DFT results

At the r²SCAN+rVV10 level, SrCsAsBr6 (P312) shows a distance between the nearest arsenic and bromine atoms of 2.66 angstrom, a distance between the nearest strontium and bromine atoms of 3.03 angstrom and a distance between the nearest cesium and bromine atoms of 3.55 angstrom.
According to r2SCAN meta-GGA, CoMnW (Imma) has a reflectivity (450 nm) of 59 %, a reflectivity (550 nm) of 59 %, a reflectivity (633 nm) of 59 % and a reflectivity (650 nm) of 60 %.
According to r2SCAN meta-GGA, CaCoIrAs2 (I-4m2) has a plasma energy of 2.63 eV, a root mean square (RMS) electron velocity on the Fermi surface of 3.71 ×10⁵ m/s, a ρλ of 27.7 ×10⁻¹⁶ Ω m², a minimum unscreened plasma frequency of 2.47 eV, a maximum plasma energy ħω_p of 2.93 eV and a product of resistivity and electron mean free path along the most favourable axis of 24.0 ×10⁻¹⁶ Ω m².
According to r2SCAN meta-GGA, SnIr5Mg2Si2 (P4/mbm) has a zz component of the Si electric-field-gradient tensor in its principal axis system of -2.87 ×10²¹ V/m² and a Si quadrupolar asymmetry parameter ηQ of 0.40.
At the r2SCAN meta-GGA level, Al3AgSr2Ge4 (P-4m2) shows a real part of the dielectric function at 633 nm of 7.6 and an ε2 at 633 nm of 20.
According to r2SCAN meta-GGA, Ca2NiN2 (C2/m) has a modulus of elasticity in shear of 38.8 GPa, a Young's modulus of 100 GPa, a Poisson ratio of 0.30, a theoretical density of 3.68 g/cm³, a modulus of hydrostatic compression of 78.0 GPa and a universal anisotropy index A^U of 2.1.
According to r2SCAN meta-GGA, Cu2HgF4 (C2/c) has an average volume per atom of 15.2 Å³/atom.
At the r2SCAN meta-GGA level, ordered SrPd2Sb0.5As1.5 (P-4m2) shows a distance between the nearest palladium and arsenic atoms of 2.49 angstrom, a distance between the nearest palladium and antimony atoms of 2.65 angstrom and a distance between the nearest strontium and palladium atoms of 3.35 angstrom.
At the r2SCAN meta-GGA level, IrY3S2 (I4/mmm) shows an average net Bader charge per Y atom of 1.78 e, an average net Bader charge per Ir atom of -2.22 e and an average net Bader charge per S atom of -1.56 e.
According to r²SCAN+U, ReCoO4 (Cmmm) has a Re NQCC (absolute value) of 1475 MHz and a position of the highest-frequency peak in the rhenium NQR spectrum of 413 MHz.
In the lab, CaCrO4 (I41/amd) shows a quadrupole coupling of 0.96 MHz (for Ca, for ⁴³Ca, by solid-state nuclear magnetic resonance, on a powder). According to r2SCAN meta-GGA, CaCrO4 (Cmcm) has a zz component of the Ca electric-field-gradient tensor in its principal axis system of -2.21 ×10²¹ V/m², a Ca quadrupolar asymmetry parameter ηQ of 0.29, a Ca NQCC (absolute value) of 2.18 MHz, a position of the highest-frequency peak in the calcium NQR spectrum of 0.463 MHz, a zz component of the Cr electric-field-gradient tensor in its principal axis system of 0.33 ×10²¹ V/m² and a Cr quadrupolar asymmetry parameter ηQ of 0.23.
At the r2SCAN meta-GGA level, In4PtPd3 (R3) shows a distance between the nearest palladium and indium atoms of 2.74 angstrom and a distance between the nearest platinum and indium atoms of 2.75 angstrom.
At the r2SCAN meta-GGA level, NiPt (R-3m) shows a modulus of elasticity in shear of 104 GPa, a Young's modulus of 269 GPa, a Poisson ratio of 0.30, a theoretical density of 15.7 g/cm³, a modulus of hydrostatic compression of 221 GPa and a universal anisotropy index A^U of 0.52.
According to r2SCAN meta-GGA, In3Au2MgCa2 (Cm) has a formation enthalpy of -0.64 eV per atom.
Measurements on Cu2CdGeSe4 (stannite, I-42m) find a density of 5.707 g/cm³ (300 K, X-ray). According to r2SCAN meta-GGA, Cu2CdGeSe4 (Pc) has a modulus of elasticity in shear of 24.4 GPa, a Young's modulus of 64.8 GPa, a Poisson ratio of 0.33, a theoretical density of 5.63 g/cm³, a modulus of hydrostatic compression of 62.4 GPa and a universal anisotropy index A^U of 0.29.
According to r²SCAN+U+rVV10, FeAgTlCl5 (C2/c) has an electron band mass of 43.00 m0.
At the r2SCAN meta-GGA level, Sc6Ge2PTe3 (C2/m) shows a modulus of elasticity in shear of 50.5 GPa, a Young's modulus of 124 GPa, a Poisson ratio of 0.23, a theoretical density of 5.01 g/cm³, a modulus of hydrostatic compression of 76.4 GPa and a universal anisotropy index A^U of 0.36.
According to r²SCAN+rVV10 shifted to the HSE06 gap, PdSe2Cl6 (C2/c) has a threshold energy for direct absorption of 1 per micrometer of 2.79 eV, a calculated excess of the optical onset over the energy gap of 0.20 eV, a threshold energy for direct absorption of 10 per micrometer of 3.09 eV, an absorption coefficient at 589 nm from direct transitions of 0.00 per μm and an ideal solar cell efficiency for a 0.5 μm thick absorber with direct absorption only of 6.6 %.
At the r2SCAN meta-GGA level, Ga3In8Ba3 (C2/m) shows a Ba 5d partial density of states at the Fermi level per eV per Ba atom of 0.45, an In 5s partial density of states at the Fermi level per eV per In atom of 0.079, an In 5p partial density of states at the Fermi level per eV per In atom of 0.33, a Ga 4s partial density of states at the Fermi level per eV per Ga atom of 0.081 and a Ga 4p partial density of states at the Fermi level per eV per Ga atom of 0.30.
At the r2SCAN meta-GGA level, Zn5FeHf6 (Immm) shows a magnitude of ms(Hf) with SOC of 0.12 μ_B, a magnitude of ms(Fe) with SOC of 1.76 μ_B and a total spin moment (SOC included) of 0.32 μB per formula unit.
At the HSE06 hybrid DFT level, RaMg2Bi2 (P-3m1) shows a calculated band gap of 0.85 eV.
According to r2SCAN meta-GGA, CsGdTe3O8 (R-3) has an average volume per atom of 17.6 Å³/atom.
According to r²SCAN shifted to the HSE06 gap, AlInCa2S5 (Cmc21) has a long-wavelength refractive index of 2.35, a high-frequency dielectric constant of 5.53, a real part of the complex refractive index at 589 nm of 2.47, a long-wavelength birefringence of 0.011, a Δn at 589 nm of 0.014 and an Abbe number of 15.
According to HSE06 hybrid DFT, Tl(H2S)(SH) (P-1) has a calculated band gap of 2.96 eV.